{"compound": "Mn4Al11", "space_group": "P-1", "system": "+2.4% biaxial strain in the (100) plane", "method": "DFT-PBE", "volume per atom [Å³/atom]": 14.5, "observed": "unstrained Mn4Al11 (P-1): volume = 14.45 Å³/atom (diffraction)"}
{"compound": "orthorhombic Pt4Pd2GeSi2", "space_group": "No. 71", "system": "ε_[010] = +1.5%, uniaxial", "method": "PET-OMat-S (machine-learned potential)", "volume per atom [Å³/atom]": 16.2}
{"compound": "Cd2Hg3Se2Te3", "space_group": "Cm", "method": "revPBE", "volume per atom [Å³/atom]": 34.2}
{"compound": "hcp Ru", "space_group": "P63/mmc", "method": "DFT-PBEsol", "volume per atom [Å³/atom]": 13.3, "observed": "volume = 13.57 Å³/atom (diffraction)"}
{"compound": "orthorhombic Hf2NbN3", "space_group": "No. 71", "method": "MACE-MPA-0 (machine-learned potential)", "volume per atom [Å³/atom]": 11.5}
{"compound": "rock-salt tantalum monocarbide", "space_group": "No. 225", "method": "DFT (r2SCAN)", "volume per atom [Å³/atom]": 11.1, "observed": "volume = 11.04 Å³/atom (diffraction)"}
{"compound": "21R-carborundum", "space_group": "No. 160", "system": "ε_[1-100] = -0.75%, uniaxial", "method": "PET-MAD-S 1.6 (machine-learned potential)", "volume per atom [Å³/atom]": 10.3, "observed": "unstrained SiC (P3m1): volume = 10.34 Å³/atom (diffraction)"}
{"compound": "hexagonal RbLi2CuS2", "space_group": "No. 187", "method": "PET-OMAD-S (machine-learned potential)", "volume per atom [Å³/atom]": 19.3}
{"compound": "spinel magnesium orthogermanate", "method": "WC", "volume per atom [Å³/atom]": 10.1, "observed": "volume = 10.01 Å³/atom (diffraction)"}
{"compound": "CrB-type CaSi", "space_group": "Cmcm", "system": "at 4 GPa", "method": "DFT-PBEsol", "volume per atom [Å³/atom]": 21.7, "observed": "CaSi (Cmcm) at ambient pressure: volume = 24.22 Å³/atom (diffraction)"}
{"compound": "monoclinic ErNdFeAs2", "space_group": "No. 12", "method": "DFT-PBE", "volume per atom [Å³/atom]": 20.9}
{"compound": "wurtzite SiGe", "space_group": "P63mc", "method": "PET-MAD-S 1.6 (machine-learned potential)", "volume per atom [Å³/atom]": 21.4}
{"compound": "hexagonal tungsten mononitride", "space_group": "No. 186", "method": "DFT-PBEsol", "volume per atom [Å³/atom]": 10.0, "observed": "WN (P-6m2): volume = 10.23 Å³/atom (diffraction)"}
{"compound": "Na3AgO", "space_group": "Pm-3m", "system": "-2.4% biaxial strain in the (001) plane", "method": "DFT (LDA)", "volume per atom [Å³/atom]": 17.5}
{"compound": "cubic Laves phase Au2Bi", "system": "at 0.5 GPa", "method": "rVV10", "volume per atom [Å³/atom]": 22.4, "observed": "Au2Bi (Fd-3m) at ambient pressure: volume = 20.87 Å³/atom (diffraction)"}
{"compound": "rutile-type palladium difluoride", "method": "PET-OMat-S (machine-learned potential)", "volume per atom [Å³/atom]": 14.4, "observed": "volume = 13.64 Å³/atom (diffraction)"}
{"compound": "tetragonal Sr2TiVO6", "space_group": "No. 123", "system": "ε_biax = +1.6% in the (100) plane", "method": "MACE-MPA-0 (machine-learned potential)", "volume per atom [Å³/atom]": 12.4}
{"compound": "tetragonal Ta2NbWCo12", "space_group": "No. 139", "method": "DFT-PBEsol", "volume per atom [Å³/atom]": 11.5}
{"compound": "SrZrO3", "space_group": "Amm2", "method": "DFT-PBE", "volume per atom [Å³/atom]": 14.5, "observed": "SrZrO3 (Pnma): volume = 13.79 Å³/atom (diffraction)"}
{"compound": "1T-PtS2", "space_group": "P-3m1", "system": "-3.6% biaxial strain in the (0001) plane", "method": "DFT (LDA)", "remark": "doubtful: it relaxed to a cell whose proportions differ from the given one's by over 8%", "volume per atom [Å³/atom]": 16.6, "observed": "unstrained PtS2 (P-3m1): volume = 18.26 Å³/atom (diffraction)"}
{"compound": "tetragonal HfTiSnSiO8", "space_group": "No. 119", "system": "at 12 GPa", "method": "SevenNet-0 (machine-learned potential)", "volume per atom [Å³/atom]": 11.0}
{"compound": "tetragonal Fe3CoPtNi", "space_group": "No. 99", "method": "SevenNet-l3i5 (machine-learned potential)", "volume per atom [Å³/atom]": 11.9}
{"compound": "rhombohedral germanium monotelluride", "system": "ε_biax = +0.8% in the (0001) plane", "method": "DFT-PBEsol", "volume per atom [Å³/atom]": 26.5, "observed": "unstrained GeTe (Fm-3m): volume = 27.27 Å³/atom (diffraction)"}
{"compound": "tetragonal In5GaAs6", "space_group": "No. 115", "method": "DFT (r2SCAN)", "volume per atom [Å³/atom]": 27.5}